First-principles data

r2SCAN+rVV10 gives GeTa2 (space group Pnma) a G-modulus of 111 GPa and a modulus of elasticity of 285 GPa.

derived from AMSET without the carriers' screening of phonons (r2SCAN's bands fitted to HSE06's, with spin-orbit coupling), and from the phonons' Boltzmann equation (r2SCAN+rVV10) gives aluminum monoselenide (AlSe) (space group P63/mmc) a ZT_max (n-type, T = 600 K, κph scaled from 300 K) of 0.113.

r²SCAN predicts that Ba2Pd3 (space group Cmce) has a mass density of 7.74 g/cm^3, a ΔE vs. competing phases of -2 meV/atom, an E_coh of 3.90 eV atom⁻¹ and a density of states at the Fermi energy of 0.22 per eV per atom.

Experiment gives LaAlO3 (R-3c) a thermal conductivity of 9 W/(m K) (295 K). Boltzmann equation in PBEsol predicts that rhombohedral LAO (space group R-3c) (temperature: 300) has an average lattice thermal conductivity at 300 K from the Boltzmann transport equation (PBEsol) of 7.71 W m-1 K-1, a lattice thermal conductivity along the least conductive direction at 300 K (BTE, PBEsol) of 7.03 W m-1 K-1, a ratio of highest to lowest directional lattice thermal conductivity at 300 K from the Boltzmann transport equation with PBEsol of 1.29, a PBEsol-BTE average phonon linewidth normalized by frequency at 300 K of 2.38 % and a relative contribution of phonon coherences to the lattice thermal conductivity at 300 K (BTE, PBEsol) of 9.96 %.

the Boltzmann equation for a metal (r2SCAN, scaled by Ziman's formula, with PBEsol's spin-orbit correction) gives Be2Mo2Ta (space group P4/mbm) a Ziman resistivity ρe-ph at T = 77 K (r²SCAN plus SOC correction, if any) of 1.36 μΩ cm.

r²SCAN predicts that ordered Sr0.75Ca0.25O (space group Cmmm) has a formation energy per atom of -3.02 eV atom⁻¹.

r²SCAN gives the (111) surface of Sc2GaP (space group Cmcm) a surface energy per unit area of 1.02 J m-2.

the Boltzmann equation for a metal (r2SCAN, scaled by Ziman's formula, with PBEsol's spin-orbit correction) predicts that Zr10In3Bi3 (space group P-62m) has a Ziman resistivity ρe-ph at T = 77 K (r²SCAN plus SOC correction, if any) of 16.40 μΩ cm.

G0W0 from r2SCAN, with spin-orbit coupling where it matters, averaged at 300 K, over all directions gives chalcopyrite silver gallium telluride a ⟨mh*⟩ (G₀W₀) of 0.355 m_0.

r2SCAN+U gives MgO10V4 (space group P-1) a theoretical Kane energy parameter of the lowest vertical band-to-band transition of 0.04 eV, a theoretical absorption onset relative to the band gap of 0.38 eV, a double refraction for 589 nm light of 0.329 and an index of refraction at 589 nm of 2.42.

HSE gives chalcopyrite silver indium selenide an electron complexity factor (HSE06) of 0.9, a HSE06 conduction-band effective mass in the light-mass direction of 0.10 m_0, a largest principal electron effective mass (HSE06) of 0.11 m_0, a minimum same-k energy spacing from the lowest conduction band to the next near the conduction band minimum in HSE06 of 2.36 eV, an assured Fermi surface complexity factor for electrons from HSE06 of 0.9 and an assured conduction-band density of states effective mass at the HSE06 level of 0.10 m_0.

HSE gives HgMg2Se4Zn (space group I-42m) a theoretical energy band gap of 2.13 eV.